{"formula": "Ge3Si3N8", "sg": "R3", "xc": "DFT-r2SCAN", "calculated lowest direct band-gap energy E_dir [eV]": 3.726}
{"formula": "B6Sb", "sg": "R-3m", "xc": "PBE0@PBE", "calculated lowest direct band-gap energy E_dir [eV]": 3.836}
{"formula": "O3-NaCoO2", "sg": "R-3m", "case": "-3% uniaxial strain along [0001]", "xc": "DFT-PBE", "calculated lowest direct band-gap energy E_dir [eV]": 1.169}
{"formula": "Al4P2AsSb", "sg": "Pmm2", "case": "at 6 GPa", "xc": "DFT-PBE", "calculated lowest direct band-gap energy E_dir [eV]": 0.574}
{"formula": "Al6PAs5", "sg": "P3m1", "xc": "GW (G₀W₀@PBE)", "calculated lowest direct band-gap energy E_dir [eV]": 2.848}
{"formula": "InScN2", "sg": "P3m1", "case": "at 6 GPa", "xc": "DFT-HSE06", "calculated lowest direct band-gap energy E_dir [eV]": 2.550}
{"formula": "magnesium niobate", "sg": "Cmmm", "expt.": "MgNb2O6 (Pbcn): optical gap 4.2 eV (single crystal, 15 K, optical absorption edge)", "xc": "DFT-PBEsol", "calculated lowest direct band-gap energy E_dir [eV]": 2.237}
{"formula": "Al2O3", "sg": "R3m", "case": "-0.75% biaxial strain in the (0001) plane", "expt.": "unstrained Al2O3 (α (corundum), R-3c): band gap 9.0 eV (approximate value)", "xc": "GW (G₀W₀@PBE)", "calculated lowest direct band-gap energy E_dir [eV]": 6.877}
{"formula": "InGaN2", "sg": "P3m1", "case": "-2% biaxial strain in the (0001) plane", "expt.": "In0.5Ga0.5N (alloy, wurtzite, P63mc): band gap 1.75 eV (film, 295 K, optical absorption)", "xc": "GLLB-SC", "calculated lowest direct band-gap energy E_dir [eV]": 1.036}
{"formula": "GaAlN2 (gallium aluminum nitride)", "sg": "P3m1", "case": "-1% biaxial strain in the (0001) plane", "xc": "GW (G₀W₀@PBE)", "calculated lowest direct band-gap energy E_dir [eV]": 4.350}
{"formula": "Y3ScO6 (yttrium scandium oxide)", "sg": "P3m1", "case": "on the lattice of La3ScO6", "xc": "DFT-r2SCAN", "calculated lowest direct band-gap energy E_dir [eV]": 3.999}
{"formula": "In8Te3Se3S2", "sg": "P3m1", "xc": "PBE+D3(BJ)", "remark": "doubtful: the gap is so narrow that the bands may be crossed or inverted", "calculated lowest direct band-gap energy E_dir [eV]": 0.093}
{"formula": "rorisite (CaFCl)", "sg": "P4/nmm", "case": "at 10 GPa", "xc": "DFT (LDA)", "calculated lowest direct band-gap energy E_dir [eV]": 5.129}
{"formula": "Sn2SSe", "case": "two-dimensional (2D) nanosheet", "xc": "PBE0@PBE", "calculated lowest direct band-gap energy E_dir [eV]": 1.966}
{"formula": "CsLuS2 (cesium lutetium sulfide)", "sg": "P6_3/mmc", "xc": "TPSS", "calculated lowest direct band-gap energy E_dir [eV]": 2.977}
{"formula": "Sr3ZnPtO6 (strontium zinc platinum oxide)", "sg": "R-3c", "xc": "HSE06@PBE", "calculated lowest direct band-gap energy E_dir [eV]": 4.170}
{"formula": "PbCaSn2O6", "sg": "P4/mmm", "xc": "PBE0@PBE", "calculated lowest direct band-gap energy E_dir [eV]": 5.214}
{"formula": "tetragonal BaTiO3", "sg": "P4mm", "expt.": "smallest direct gap 3.13 eV (tetragonal, single crystal, 298 K, from k^2 extrapolation, optical absorption edge)", "xc": "MS2", "calculated lowest direct band-gap energy E_dir [eV]": 2.615}
{"formula": "zirconium diselenide", "sg": "P4_2/nmc", "expt.": "ZrSe2 (P-3m1): smallest direct gap 1.61 eV", "xc": "HSE06@PBE", "calculated lowest direct band-gap energy E_dir [eV]": 1.464}
{"formula": "WMoSe4", "sg": "C2/m", "case": "-4.5% uniaxial strain along [010]", "expt.": "unstrained WMoSe4 (alloy, P63/mmc): smallest direct gap 1.6 eV (80 K, reflectance)", "xc": "optB88-vdW", "calculated lowest direct band-gap energy E_dir [eV]": 1.092}
{"formula": "LiOH", "sg": "P4/nmm", "case": "+0.75% uniaxial strain along [100]", "xc": "HSE06@PBE", "calculated lowest direct band-gap energy E_dir [eV]": 6.126}
{"formula": "beta-indium monoselenide", "expt.": "band gap 1.34 eV (single crystal, 17 K, optical absorption edge)", "xc": "B3LYP", "calculated lowest direct band-gap energy E_dir [eV]": 1.437}
{"formula": "Na6LiAgS4 (sodium lithium silver sulfide)", "sg": "C2/m", "xc": "PBE0", "calculated lowest direct band-gap energy E_dir [eV]": 4.389}
{"formula": "Ba2ZrTiO6 (barium zirconium titanium oxide)", "sg": "Fm-3m", "xc": "DFT-HSE06", "calculated lowest direct band-gap energy E_dir [eV]": 3.762}